Simulation summary

Task: estimate the DFT (PBE) result for ordered CuGa0.5Al0.5Se2 (I-4).
Answer: a 5.666 Å, lattice parameter c 11.21 Å, calculated density 4.981 g/cc, average nearest-neighbor distance ⟨dNN⟩ 2.439 Å, shortest center-to-vertex distance in the Se coordination polyhedron 2.434 Å and first-shell Se bond distance (max.) 2.468 Å

Task: estimate the DFT (PBEsol) result for a sheet of NaBiCl4.
Answer: a 4.048 Å, b-axis lattice constant 7.173 Å, average nearest-neighbor distance ⟨dNN⟩ 2.712 Å and z_max − z_min of the atomic positions 3.080 Å

Q: What does r2SCAN+rVV10 give for ordered Cd0.5Zn0.5SnO2 (P4mm) (at p = 2 GPa)?
A: The a is 3.882 Å, the lattice parameter c is 7.612 Å, the calculated density is 6.938 g/cc, the average nearest-neighbor distance ⟨dNN⟩ is 2.124 Å and the average nearest-neighbor distance at the 4-coordinate Cd site is 2.208 Å.

Q: What does DFT (PBE) give for Cd3In2GeO8 (Cm) (biaxially strained by +0.75% in the (001) plane)?
A: The a is 18.46 Å, the b-axis lattice constant is 3.426 Å, the lattice parameter c is 6.302 Å, the calculated density is 6.440 g/cc, the average nearest-neighbor distance ⟨dNN⟩ is 2.066 Å and the shortest center-to-vertex distance in the O coordination polyhedron is 1.791 Å.

Task: estimate the DFT (PBE) result for Bi3SbSeTe5 (Cm).
Answer: a 21.44 Å, b-axis lattice constant 4.380 Å, lattice parameter c 7.577 Å, calculated density 6.897 g/cc, average nearest-neighbor distance ⟨dNN⟩ 3.017 Å and ∠(a, c) of the conventional cell 97.36 °

Q: What does DFT (PBEsol) give for AgAuCuSn (P3m1)?
A: The a is 3.025 Å, the lattice parameter c is 8.830 Å, the calculated density is 11.56 g/cc and the average nearest-neighbor distance ⟨dNN⟩ is 2.728 Å.

Q: What does DFT (PBE) give for Ca4PNbS8 (C2/m)?
A: The a is 15.03 Å, the b-axis lattice constant is 4.750 Å, the lattice parameter c is 9.400 Å, the calculated density is 2.807 g/cc, the average nearest-neighbor distance ⟨dNN⟩ is 2.527 Å and the ∠(a, c) of the conventional cell is 107.6 °.

Q: What does DFT (PBEsol) give for Fe7Co (P-6m2)?
A: The a is 2.428 Å, the lattice parameter c is 15.38 Å, the calculated density is 9.519 g/cc and the average nearest-neighbor distance ⟨dNN⟩ is 2.371 Å.

Q: What does DFT-LDA give for ordered Na0.75Li0.25S (P-3m1) (biaxially strained by -2.4% in the (0001) plane)?
A: The a is 4.191 Å, the lattice parameter c is 9.689 Å, the calculated density is 2.301 g/cc, the average nearest-neighbor distance ⟨dNN⟩ is 2.441 Å, the shortest center-to-vertex distance in the Na coordination polyhedron is 2.648 Å and the first-shell Na bond distance (max.) is 2.817 Å.

Q: What does DFT (PBEsol) give for IrPdNi2Si2Ge2 (Pm) (biaxially strained by +0.75% in the (001) plane)?
A: The a is 5.367 Å, the b-axis lattice constant is 3.483 Å, the lattice parameter c is 5.943 Å, the calculated density is 9.228 g/cc, the average nearest-neighbor distance ⟨dNN⟩ is 2.353 Å and the shortest center-to-vertex distance in the Si coordination polyhedron is 2.293 Å.

Q: What does r2SCAN meta-GGA give for HfTi3O8 (Pmmm)?
A: The a is 3.034 Å, the b-axis lattice constant is 6.573 Å, the lattice parameter c is 6.596 Å, the calculated density is 5.683 g/cc and the average nearest-neighbor distance ⟨dNN⟩ is 1.970 Å.

Q: What does r2SCAN meta-GGA give for InGaAl2AsSb3 (Pm) (-1% uniaxial strain along [010])?
A: The a is 7.128 Å, the b-axis lattice constant is 4.278 Å, the lattice parameter c is 7.539 Å, the calculated density is 4.902 g/cc, the average nearest-neighbor distance ⟨dNN⟩ is 2.594 Å and the shortest center-to-vertex distance in the As coordination polyhedron is 2.506 Å.

Q: What does r2SCAN meta-GGA give for ordered W0.375Mo0.625N (P3m1)?
A: The a is 2.850 Å, the lattice parameter c is 22.97 Å, the calculated density is 11.75 g/cc, the average nearest-neighbor distance ⟨dNN⟩ is 2.154 Å, the shortest center-to-vertex distance in the N coordination polyhedron is 2.125 Å and the first-shell N bond distance (max.) is 2.260 Å.

Experimentally, unstrained SiO2 (P3221) has a = 4.912, c = 5.404 Å (diffraction). Experimentally, unstrained SiO2 (β-quartz (low-temperature form, trigonal), P3121) has a density of 2.65 g/cm³ (293 K).
Task: estimate the DFT (PBE) result for α-quartz SiO2 (P3221) (-3.6% uniaxial strain along [0001]).
Answer: a 5.053 Å, lattice parameter c 5.319 Å, calculated density 2.545 g/cc, average nearest-neighbor distance ⟨dNN⟩ 1.625 Å, shortest center-to-vertex distance in the Si coordination polyhedron 1.625 Å and first-shell Si bond distance (max.) 1.628 Å

Q: What does DFT (PBEsol) give for ordered KTa0.5Nb0.5O3 (P4/mmm)?
A: The a is 3.986 Å, the lattice parameter c is 7.973 Å, the calculated density is 5.873 g/cc, the average nearest-neighbor distance ⟨dNN⟩ is 2.157 Å, the shortest center-to-vertex distance in the Nb coordination polyhedron is 1.992 Å and the first-shell Nb bond distance (max.) is 1.993 Å.

Task: estimate the r2SCAN meta-GGA result for Al2BN3 (P3m1).
Answer: a 2.950 Å, lattice parameter c 14.29 Å, calculated density 3.293 g/cc and average nearest-neighbor distance ⟨dNN⟩ 1.719 Å

Task: estimate the DFT (PBE) result for InBN2 (R3m) (at p = 8 GPa).
Answer: a 3.030 Å, lattice parameter c 15.52 Å, calculated density 6.206 g/cc, average nearest-neighbor distance ⟨dNN⟩ 1.694 Å, shortest center-to-vertex distance in the In coordination polyhedron 2.064 Å and first-shell In bond distance (max.) 2.113 Å

Q: What does DFT (PBE) give for GaVO4 (Pmc2_1) (biaxially strained by -3% in the (001) plane)?
A: The a is 2.797 Å, the b-axis lattice constant is 4.746 Å, the lattice parameter c is 10.05 Å, the calculated density is 4.596 g/cc, the average nearest-neighbor distance ⟨dNN⟩ is 1.870 Å and the shortest center-to-vertex distance in the O coordination polyhedron is 1.803 Å.

Task: estimate the DFT (PBE) result for PtNi3GeSi3 (Pm) (biaxially strained by +0.8% in the (001) plane).
Answer: a 5.382 Å, b-axis lattice constant 3.483 Å, lattice parameter c 5.783 Å, calculated density 8.090 g/cc, average nearest-neighbor distance ⟨dNN⟩ 2.347 Å and shortest center-to-vertex distance in the Si coordination polyhedron 2.338 Å

Q: What does r2SCAN meta-GGA give for PtPdNi2Ge4 (Pm)?
A: The a is 5.540 Å, the b-axis lattice constant is 3.562 Å, the lattice parameter c is 6.039 Å, the calculated density is 9.884 g/cc, the average nearest-neighbor distance ⟨dNN⟩ is 2.419 Å and the ∠(a, c) of the conventional cell is 90.06 °.

Q: What does r2SCAN meta-GGA give for ordered SnSe0.4Te0.6 (R-3m) (-1.2% [0001] uniaxial strain)?
A: The a is 4.426 Å, the lattice parameter c is 53.16 Å, the calculated density is 6.264 g/cc, the average nearest-neighbor distance ⟨dNN⟩ is 3.095 Å, the shortest center-to-vertex distance in the Te coordination polyhedron is 3.160 Å and the first-shell Te bond distance (max.) is 3.168 Å.

Task: estimate the DFT (PBE) result for Ba2BiTaO6 (R-3) (biaxially strained by -2% in the (0001) plane).
Answer: a 6.031 Å, lattice parameter c 15.20 Å, calculated density 7.914 g/cc, average nearest-neighbor distance ⟨dNN⟩ 2.181 Å, shortest center-to-vertex distance in the Ba coordination polyhedron 2.720 Å and first-shell Ba bond distance (max.) 2.720 Å

Q: What does DFT-LDA give for ordered Sn0.25Si0.75O2 (C2/m)?
A: The a is 8.507 Å, the b-axis lattice constant is 5.657 Å, the lattice parameter c is 4.327 Å, the calculated density is 5.281 g/cc, the average nearest-neighbor distance ⟨dNN⟩ is 1.798 Å and the ∠(a, c) of the conventional cell is 91.58 °.

Q: What does PBE+D3(BJ) give for 1T-SnSSe?
A: The a is 3.749 Å, the lattice parameter c is 5.898 Å, the calculated density is 5.315 g/cc and the average nearest-neighbor distance ⟨dNN⟩ is 2.640 Å.